Computed values

optB86b-vdW run on La2NBr2F (space group Ibam) finished: magnetic moment = 0.00 μB/atom
r2SCAN+rVV10 run on V3MoO6 (space group R3) finished: computed band gap = 0.00 eV
DFT-r2SCAN run on Sr6YAl(BO3)6 (space group R-3) finished: volume = 12.1 Å³/atom
r2SCAN's bands with HSE06's correction to the gap (with spin-orbit coupling) run on MgTe (space group F-43m), temperature: 600, carriers: electrons, doping: 19 finished: computed band gap with spin-orbit coupling = 3.02 eV [measured: MgTe (F-43m): band gap 3.6 eV]
DFT-r2SCAN run on chalcopyrite CuAlS2 (space group I-42d) finished: density = 3.50 g/cm³, energy above competing phases = -62 meV/atom, cohesive energy = 4.32 eV/atom [measured: density 3.47 g/cm³ (chalcopyrite)]
DFT-r2SCAN run on Ta5GeB2 (space group I4/mcm) finished: root-mean-square Fermi velocity = 4.76 10⁵ m/s, plasma frequency along a = 3.58 eV, plasma frequency along b = 3.58 eV, plasma frequency along c = 3.49 eV
DFT-r2SCAN run on Zr3Al3C5 (space group P6_3/mmc) finished: width of the clear window above the lowest plasmon = 0.14 eV, width of the hyperbolic range of photon energy = 0.73 eV, chroma C* = 9, lightness L* = 59.3, redness a* = 6, yellowness b* = -7
DFT-r2SCAN run on ordered Mg0.2Hg0.8Te (space group I-4m2) finished: density = 6.94 g/cm³, energy above competing phases = 6 meV/atom, cohesive energy = 1.85 eV/atom
DFT-r2SCAN run on Cu3TaSe2S2 (space group Cmm2) finished: shear modulus = 26 GPa, Young's modulus = 64 GPa
DFT-r2SCAN run on Sr2Ga3Sn (space group Fmmm) finished: volume = 27.2 Å³/atom
DFT-r2SCAN run on Sc4TiN5 (space group R-3m) finished: volume = 10.9 Å³/atom
DFT-r2SCAN run on Hf5TaC6 (space group C2/m) finished: phonon-limited resistivity at 300 K along the best direction in r2SCAN = 13.68 μΩ cm
Boltzmann equation in r2SCAN+U, with Li's mass set to 63.5 run on LiMnVO4 (space group Cmcm), temperature: 300, mass of: Li, mass: 63.5 (remark: without scattering by spins) finished: mean lattice thermal conductivity at 300 K by the Boltzmann equation in r2SCAN+U, with one element's mass changed = 3.56 W/(m K), lattice thermal conductivity in its best direction at 300 K by the Boltzmann equation in r2SCAN+U, with one element's mass changed = 4.24 W/(m K), lattice thermal conductivity in its worst direction at 300 K by the Boltzmann equation in r2SCAN+U, with one element's mass changed = 2.95 W/(m K), ratio of the best direction's lattice thermal conductivity to the worst's at 300 K by the Boltzmann equation in r2SCAN+U, with one element's mass changed = 1.44, mean lattice thermal conductivity with one isotope of each element at 300 K by the Boltzmann equation in r2SCAN+U, with one element's mass changed = 3.61 W/(m K), lattice thermal conductivity along a at 300 K by the Boltzmann equation in r2SCAN+U, with one element's mass changed = 2.95 W/(m K)
Boltzmann equation in r2SCAN run on chalcopyrite MgSiP2 (space group I-42d), temperature: 300 finished: mean lattice thermal conductivity in r2SCAN at 300 K = 26.43 W/(m K), lattice thermal conductivity in its worst direction at 300 K by the Boltzmann equation in r2SCAN = 26.06 W/(m K), ratio of the best direction's lattice thermal conductivity to the worst's at 300 K by the Boltzmann equation in r2SCAN = 1.02, mean width of the phonons, as a share of their frequency, at 300 K by the Boltzmann equation in r2SCAN = 0.58 %, share of the lattice thermal conductivity that is tunnelling between modes at 300 K by the Boltzmann equation in r2SCAN = 0.85 %
DFT-r2SCAN run on Dy2PdGa3 (space group Cm), (001) surface finished: surface energy = 1.17 J/m2
DFT-r2SCAN run on ScAg5 (space group C2/m) finished: density = 9.10 g/cm³, energy above competing phases = 62 meV/atom, cohesive energy = 3.16 eV/atom, states at Fermi level = 0.54 per eV per atom